DFT results

Y₄As₂S₃ [P-3m1]; r²SCAN+rVV10; volume: 25.1 Å³ per atom
TiAl3-type Pd₃In; r²SCAN+rVV10; volume: 15.8 Å³ per atom
Mg(BF₄)₂ [P-3m1]; a hybrid's calculation of manganese's light (HSE06 ΔSCF on r²SCAN+U's structure, scaled to measurement); energy of Mn²⁺'s emission: 2.34 eV
Ni19FeO20 [C2/m], neutral Ni vacancy; r²SCAN+U; change of the net moment by a vacancy: 2 μB
Na₆(BO₄)(BO₃) [Pc], (010) surface plane; DFT (r2SCAN); surface energy: 0.72 J/m²
Sc₂Nb₂N₅H (10-1) [C2]; DFT (r2SCAN); surface energy: 1.42 J/m²
PbSb2O6-type CaSb₂O₆ [P-31m]; PBE0; theoretical least direct gap: 5.99 eV; density: 5.23 g/cm³
Sr₂MgPt₂ (001) [Immm]; DFT (r2SCAN); work function: 2.37 eV
Ba7Ca16HgBr48 [Cm]; r²SCAN0; theoretical band gap: 4.26 eV
InGaS₃ [Cmc2₁]; hybrid DFT (HSE06); theoretical least direct gap: 2.74 eV; theoretical band gap with spin-orbit coupling: 2.58 eV [experiment: InGaS3 (P61): band gap = 2.73 eV (imaging spectroscopic ellipsometry)]
ordered In₁.₅Ga₀.₅O₃ [R-3]; DFT (r2SCAN); bulk modulus: 178 GPa
NdScGe [I4/mmm]; DFT (r2SCAN) (remark: 4f levels left out); theoretical band gap: 0.00 eV
PbAs2O6 [P21/m]; hybrid DFT (HSE06); least vertical distance from the electrons' band to the next, near its edge, in HSE06, up to 5 eV: 0.00 eV
Y₄AuS₂ [Cmcm]; DFT (r2SCAN); volume: 24.2 Å³ per atom
Mg6Hg2Ti4O7 [P-3m1]; DFT (r2SCAN); volume: 11.8 Å³ per atom
FeSi7H6 [P-43m]; DFT (r2SCAN); volume: 11.8 Å³ per atom
fluorite-type PbO₂; DFT (r2SCAN); density: 10.56 g/cm³; energy above competing phases: 120 meV/atom; cohesive energy: 3.68 eV/atom; states at Fermi level: 0.13 per eV per atom [experiment: PbO2 (P42/mnm): cohesive energy = 3.34 eV per atom (heats of formation); PbO2 (tetragonal, P42/mnm): density = 9375 kg/m³ (293 K)]
TlMo₃Re₃Te₆Se₂ [R3]; r²SCAN+rVV10; theoretical band gap: 0.92 eV
pseudobrookite Fe₂TiO₅; r²SCAN+U; energy of formation: -2.27 eV per atom [experiment: formation enthalpy = -1753.5 kJ/mol, or -2.2717 eV/atom (pseudobrookite, 298 K)]
Ti5C3O2 [C2/m]; DFT (r2SCAN); density: 5.10 g/cm³; energy above competing phases: -2 meV/atom; cohesive energy: 6.98 eV/atom; states at Fermi level: 0.34 per eV per atom
Sr₄As₂O [P4/nmm]; DFT (r2SCAN); bulk modulus: 43 GPa
ordered K₁.₅Li₂.₅Bi [P-3m1]; r²SCAN+rVV10 (remark: the magnetic order is undecided); largest atomic moment: 0.03 μB; magnetisation: 0.02 T; size of the spin polarisation at Fermi level: 21 %
Ta₂S₃ [P6₃/mmc]; DFT (r2SCAN); density: 8.34 g/cm³; cohesive energy: 6.03 eV/atom; states at Fermi level: 0.159 per eV per atom
TaGa₃ [P6/mmm]; DFT (r2SCAN); volume: 15.9 Å³ per atom [experiment: TaGa3 (I4/mmm): volume = 16.05 Å³/atom (diffraction)]
Cr₅B₃ (101) [I4/mcm], spin-restricted; DFT (r2SCAN); surface energy: 3.80 J/m²
Ho5Th3Ir2Al2 [F-43m]; DFT (r2SCAN); shear modulus: 26 GPa; Young's modulus: 71 GPa
Ni₆RuPt₅ [P4/mmm]; DFT (r2SCAN); bulk modulus: 243 GPa
GaAl2N3 [Cc]; a fit to the RPA's screening (on r²SCAN's bands); inverse range of the screening: 1.40 Å⁻¹
V₃₆Ga₁₁BC₁₂ [Pmm2], spin-restricted; DFT (r2SCAN); volume: 11.8 Å³ per atom
OsW₇Sb₁₆O₄₈ [P1]; r²SCANh; volume: 14.1 Å³ per atom
Nb₂Mn₂FeSi [C2/m]; DFT (r2SCAN); volume: 13.6 Å³ per atom
SrPb₂NdGaTi₃O₁₂ [P1]; DFT (r2SCAN); density: 7.27 g/cm³